First-principles data

We ran r²SCAN, for the best-conducting or the mean polarisation on HfN [P63/mmc, No. 194] (wavelength: 1000, thickness: 10) and found that its photon energy at which the interband ε2 reaches 1 for the best-conducting or the mean polarization is 0.35 eV. When BSO4F [P3, No. 143] is calculated with DFT (r2SCAN), the ρ_calc is 2.33 g/cm^3, the ΔE vs. competing phases is 5 meV per atom and the E_coh per atom is 4.92 eV atom⁻¹. When K2SnSi3O9·H2O [P212121, No. 19] is calculated with G₀W₀@r²SCAN (with r²SCAN's spin-orbit coupling added), the calculated smallest direct gap from G0W0 with spin-orbit coupling is 7.61 eV and the calculated minimum direct gap minus fundamental gap from G0W0 with spin-orbit coupling is 0.00 eV. When Sc4TiN5 [I4/m, No. 87] is calculated with DFT-PBEsol, the volume is 10.7 Å³/atom. We ran DFT (r2SCAN) on V2Mo2C3 [C2/m] and found that its net magnetic moment μ is 0.00 Bohr magnetons per atom. When Zr2Ru3SiTe [R3m, No. 160] is calculated with DFT (r2SCAN), the calculated electronic band gap is 0.36 eV. When the (001) surface of WMo2Tc3Al [P42/mmc] is calculated with DFT (r2SCAN), the work function Φ is 4.49 eV. When Li4Al2Ti5Nb4O25 [P1, No. 1] is calculated with hybrid DFT (HSE06), the calculated direct gap Eg^dir is 4.01 eV. We ran r²SCAN+U on the (001) face of TiNb6V4O14 [C2/c, No. 15] (remark: may be polar) and found that its specific surface energy is 2.10 J/m2. When MgMoO4 [P21/c, No. 14] (temperature: 300) is calculated with Boltzmann equation in PET-MAD, on a structure that the potential relaxed and DFT didn't, the direction-averaged lattice thermal conductivity at room temperature from the phonon BTE with a machine-learning interatomic potential is 0.86 W/m-K, the lattice thermal conductivity (LTC) along the highest-LTC direction, MLFF-based BTE, 300 K is 0.92 W/m-K, the LTC in the most thermally resistive direction at room temperature from the phonon Boltzmann equation with MLIP force constants is 0.79 W/m-K, the ratio of maximum to minimum directional lattice thermal conductivity at room temperature from the Boltzmann transport equation with a machine learning interatomic potential is 1.16, the directionally averaged lattice thermal conductivity κL of the isotopically pure crystal at room temperature from the phonon BTE with an ML potential is 0.87 W/m-K and the average phonon linewidth-to-frequency ratio at room temperature from the Boltzmann transport equation with a machine-learned interatomic potential is 7.51 %. We ran r²SCAN's bands fitted to HSE06's (with spin-orbit coupling) on alpha-B2O3 [P3121] and found that its bandgap of the input band structure (HSE06 with SOC) is 8.45 eV. When CaMg2 [Fd-3m, No. 227] is calculated with DFT (r2SCAN), the volume is 28.4 Å³/atom. As measured, CaMg2 (P63/mmc) has a volume of 28.62 Å³/atom (diffraction). We ran r²SCAN+U on Nb2VO4 [Pnnm, No. 58] and found that its shear modulus is 121 GPa and its Young modulus is 296 GPa. We ran strained cells' levels (r²SCAN, without spin-orbit coupling) on CuTaWSe4 [Pmn21, No. 31] (temperature: 600, bands: hse06, carriers: holes, doping: 19) and found that its deformation potential constant for holes is 3.1 eV. We ran DFT (r2SCAN) on LuB3O6 [Cc, No. 9] and found that its electronic part of the relative permittivity (εel) is 2.97, its frequency of the lowest-lying optic mode at the zone centre is 75 cm⁻¹ and its maximum phonon frequency ω_max at Γ (with NAC) is 1581 cm⁻¹. When ZnSnO2 [Cmc21] is calculated with r²SCAN+rVV10, without spin-orbit coupling, at 300 K, the electron density-of-states effective mass is 0.85 m₀ and the hole DOS mass is 1.62 m₀. We ran DFT (r2SCAN) on AlBO3 [C2/c, No. 15] and found that its ρ_calc is 2.68 g/cm^3, its ΔE vs. competing phases is 87 meV per atom and its E_coh per atom is 6.53 eV atom⁻¹. When Co2Ga2GeO8 [C2/m, No. 12] (temperature: 300) is calculated with Boltzmann equation in PET-MAD, on a structure that the potential relaxed and DFT didn't, the direction-averaged lattice thermal conductivity at room temperature from the phonon BTE with a machine-learning interatomic potential is 22.89 W/m-K, the lattice thermal conductivity (LTC) along the highest-LTC direction, MLFF-based BTE, 300 K is 38.53 W/m-K, the LTC in the most thermally resistive direction at room temperature from the phonon Boltzmann equation with MLIP force constants is 11.37 W/m-K, the ratio of maximum to minimum directional lattice thermal conductivity at room temperature from the Boltzmann transport equation with a machine learning interatomic potential is 3.39, the directionally averaged lattice thermal conductivity κL of the isotopically pure crystal at room temperature from the phonon BTE with an ML potential is 23.25 W/m-K and the average phonon linewidth-to-frequency ratio at room temperature from the Boltzmann transport equation with a machine-learned interatomic potential is 0.90 %. We ran DFT (r2SCAN) on CoNiSiP [Pmc21, No. 26] and found that its shear modulus is 112 GPa and its Young modulus is 282 GPa. When ZnCN2 [R-3m, No. 166] is calculated with DFT (r2SCAN) (remark: without LO-TO splitting), the highest optical phonon frequency at Γ is 2071 cm⁻¹. When the (310) surface of La3Co8 [Im-3m] is calculated with DFT (r2SCAN), the specific surface energy is 1.10 J/m2. We ran DFT (r2SCAN) on K7GaAs2 [C2/m] and found that its calculated electronic band gap is 0.00 eV. We ran DFT (r2SCAN) on Ti4Cu2O [Fd-3m] and found that its shear modulus is 88 GPa and its Young modulus is 224 GPa. We ran DFT (r2SCAN) on Ti4Al2CO [P-3m1] and found that its ρ_calc is 4.25 g/cm^3, its ΔE vs. competing phases is 55 meV per atom, its E_coh per atom is 5.72 eV atom⁻¹ and its DOS(EF) is 0.40 per eV per atom.